Calculated properties

We ran PBE+D3(BJ) on ordered Hf0.25Zr0.75Se2 (P-3m1) (+0.5% biaxial strain parallel to (0001)) and found that its lattice parameter a is 7.506 Å, its unit cell dimension c is 6.034 Å, its calculated density is 6.114 g/cm^3, its ⟨dNN⟩ is 2.678 Å, its smallest first-neighbour distance of hafnium is 2.671 Å and its maximum first-shell bond length around hafnium is 2.671 Å. Measurements on ZnS (P63mc) find a volume of 19.81 Å³/atom (diffraction). When wurtzite ZnS (P63mc) is calculated with PBEsol, the atomic volume is 19.3 Å^3/atom. We ran PBEsol on HfZrCSe (R3m) (under biaxial strain of +2.4% in the (0001) plane, other dimensions fixed) and found that its E(ε) − E(0) is 20.73 meV atom⁻¹ and its mean in-plane stress σ∥ (positive = tensile) is 8.385 GPa. We ran PBEsol on MoHfO4 (Cmmm) (at 8 gigapascals) and found that its DOS near EF (about ±0.2 eV) is 0.321 states/eV per atom, its spin polarization near the Fermi level is 96.87 % and its maximum site-projected spin moment is 1.043 Bohr magnetons. We ran PBE on ordered Cd0.2Zn0.8S (I-4m2) and found that its atomic volume is 21.6 Å^3/atom. When Pd5Hg (P3m1) (+1% biaxial strain parallel to (11-20)) is calculated with PBE (remark: doubtful), the DOS near EF (about ±0.4 eV) is 1.250 states/eV per atom. We ran PBEsol on CoCu3 (Cmme) and found that its ΔHf is 0.08 eV per atom. When BiMn2VO7 (Cm) (+2% biaxial strain parallel to (001)) is calculated with WC, the maximum site-projected spin moment is 3.546 Bohr magnetons. When Nb3CN2 (C2/m) is calculated with PBEsol, the atomic volume is 10.7 Å^3/atom. We ran PBEsol on PtLiSi (F-43m) (+2% biaxial strain parallel to (001)) and found that its atomic volume is 15.4 Å^3/atom. When Na3TaNb2O9 (P-3m1) (under biaxial strain of +3% in the (0001) plane, other dimensions fixed) is calculated with PBE (remark: doubtful), the E(ε) − E(0) is 27.22 meV atom⁻¹. We ran PET-OMat-S (machine-learned potential) on Ga3NPAs (P3m1) and found that its ΔHf is -0.17 eV per atom. We ran optB88-vdW on ordered GaTe0.5Se0.5 (P-3m1) (uniaxial strain ∥ [0001]: -3.6%) and found that its E(ε) − E(0) is 4.114 meV atom⁻¹ and its applied uniaxial stress (σ > 0 for tension) is -1.340 GPa. When Sr2PtTeO6 (I4/m) is calculated with HSE06@PBE, the computed Eg (direct) is 0.419 eV. We ran SevenNet-l3i5 (machine-learned potential) on HgZnSe2 (P3m1) (+1% uniaxial strain along [0001]) and found that its atomic volume is 27.3 Å^3/atom. When PtSb4 (Ccce) is calculated with r²SCAN, the atomic volume is 25.5 Å^3/atom. When Ir3Te5Se (Cm) is calculated with LDA, the DOS near EF (about ±0.2 eV) is 0.205 states/eV per atom. When HfZrSnO6 (P3m1) (at 2.5 gigapascals) is calculated with HSE06@PBE, the computed E_gap is 3.96 eV. When NbTi3O8 (C222) is calculated with PBE (remark: doubtful: it includes the strain energy of another functional's geometry), the ΔHf is -2.91 eV per atom. Experimentally, ZrTiO4 (Pbcn) has a formation enthalpy of -2024.1 kJ/mol, or -3.4964 eV/atom (298 K). We ran LDA on ZrTiO4 (P21) and found that its ΔHf is -3.65 eV per atom. When layered LiNiO2 (R-3m) (on the lattice of LiMoO2) is calculated with PBE, the net spin moment is 0.25 μ_B/atom. When GeBiInSe4 (I-4m2) is calculated with PET-MAD-S 1.6 (machine-learned potential) (remark: without LO-TO splitting), the ω_max(Γ) is 198 cm⁻¹. We ran PET-OMAD-S (machine-learned potential) on ZrTaSiGe (Pmm2) (at 16 GPa) and found that its atomic volume is 15.5 Å^3/atom. Experiment gives unstrained SiC (6H, P63mc) an electron mass of 0.61 m_e. We ran GFN1-xTB (tight binding) on moissanite-6H (SiC) (+1.6% biaxial strain parallel to (0001)) and found that its effective mass of electrons is 0.62 m_0.